PET-MAD-S 1.6 (machine-learned potential) predicts that ordered Cu₃Al₀.₅Ga₀.₅ (P6̄m2, hexagonal) has a volume per atom of 12.1 Å^3/atom.
HSE06 hybrid DFT gives NiPdAg2O4 (P2/m) (remark: doubtful) a directionally averaged hole effective mass (harmonic mean) of 1.391 m₀.
BEEF-vdW predicts that MoCuAl (Imma) has a volume per atom of 13.9 Å^3/atom.
r2SCAN meta-GGA gives WNb (Fd3̄m, cubic) a DOS within ~0.2 eV of EF of 0.655 states/eV per atom, an average band velocity magnitude at EF of 7.241 10⁵ m/s, a Hill shear modulus of 73.23 GPa, an E_Hill of 199.8 GPa, an elastic modulus C11 of 392.6 GPa and an elastic modulus C12 of 172.4 GPa.
DFT (PBEsol) predicts that InGa2Al2Sb5 (I-4m2) has a calculated smallest direct gap of 0.278 eV.
r2SCAN meta-GGA gives ZnPdPtSr (R3m, rhombohedral) (remark: without LO-TO splitting) a highest Γ-point phonon frequency of 209 cm^-1.
DFT (PBEsol) gives InLuSe₂ (R3̄m, rhombohedral) (remark: without LO-TO splitting) a highest Γ-point phonon frequency of 165 cm^-1.
LC-ωPBE gives ordered Ge₀.₂₅Si₀.₇₅ (I4̄2d, tetragonal) (+3% [100] uniaxial strain) a volume per atom of 20.3 Å^3/atom.
PET-OMat-S (machine-learned potential) predicts that half-Heusler BiRhHf has a longitudinal sound speed in the polycrystalline material of 4.000 km s⁻¹, a polycrystalline transverse sound velocity of 2.061 km s⁻¹ and an elastic-constant Debye temperature TD of 244.9 K.
TASK gives Zn₃BeS₄ (I4̄2m, tetragonal) a directionally averaged hole effective mass (harmonic mean) of 0.481 m₀.
rVV10 gives rocksalt PbS a volume per atom of 27.5 Å^3/atom. Experimentally, it has a volume of 25.91 Å³/atom (150 K, diffraction).
DFT-LDA gives Cs4Cd2SnSi (Amm2) a compression modulus of 16 GPa.
MACE-MPA-0+D3(BJ) (machine-learned potential) gives ReBa₂KO₆ (Fm3̄m, cubic) a ΔEf of -2.39 eV/atom.
DFT (PBEsol) predicts that MnNb2O6 (C2/m) (remark: doubtful) has a CBM effective mass of 1.32 m₀.
DFT (PBEsol) gives GaNbF₆ (P312, trigonal) (+1.6% isotropic strain within the (0001) plane) a ρ_calc of 3.034 g cm⁻³, an average distance from each atom to its closest neighbor of 1.993 Å, a shortest F nearest-neighbour distance of 1.906 Å, a distance from fluorine to the furthest atom in its first coordination sphere of 1.906 Å and a strain perpendicular to the (0001) plane of -1.542 %.
r²SCAN+D3(BJ) gives HfVS₃Se (P3m1, trigonal) a lowest optical-branch frequency at the BZ center (negative for an imaginary mode) of 23.83 cm^-1.
r2SCAN meta-GGA gives PbSiGe6 (I-4) (+3% biaxial strain in the (001) plane, other dimensions held) (remark: without LO-TO splitting) a highest Γ-point phonon frequency of 334 cm^-1.
DFT (PBEsol) predicts that CoSi (R3̄m, rhombohedral) has a volume per atom of 11.9 Å^3/atom.
r²SCAN+SOC predicts that GaRuTi (P6̄2m, hexagonal) has a volume per atom of 14.7 Å^3/atom.
PET-OMat-S (machine-learned potential) predicts that AlTaSi (P3₂12, trigonal) has a volume per atom of 15.6 Å^3/atom.
DFT (PBEsol) gives Na₂CsSbS₄ (I4̄2m, tetragonal) an elastic modulus C33 of 24.16 GPa, an elastic modulus C44 of 7.21 GPa, a highest phonon frequency at q = 0 for the cell used in the calculation of 366.9 cm^-1, a Poisson's ratio (Voigt–Reuss–Hill average) of 0.312, a longitudinal sound speed in the polycrystalline material of 3.304 km s⁻¹ and a polycrystalline transverse sound velocity of 1.727 km s⁻¹.
rVV10 predicts that CuSiO3 (Pmma) (+1% biaxial strain in the (001) plane, other dimensions held) (remark: not the ground state) has a maximum local spin moment of 0.665 μB, an energy difference ΔE with respect to the unstrained lattice of 1.516 meV/atom and an average in-plane stress (tensile positive) of 2.022 GPa.
LMBJ gives LuKTe₂ (R3̄m, rhombohedral) a calculated smallest direct gap of 3.103 eV.
SevenNet-l3i5 (machine-learned potential) predicts that ordered Ta₀.₈Nb₀.₂N (P6̄m2, hexagonal) has an elastic modulus C44 of 187.4 GPa, a Poisson's ratio (Voigt–Reuss–Hill average) of 0.254, a longitudinal sound speed in the polycrystalline material of 6.640 km s⁻¹, a polycrystalline transverse sound velocity of 3.813 km s⁻¹ and an elastic-constant Debye temperature TD of 567.4 K.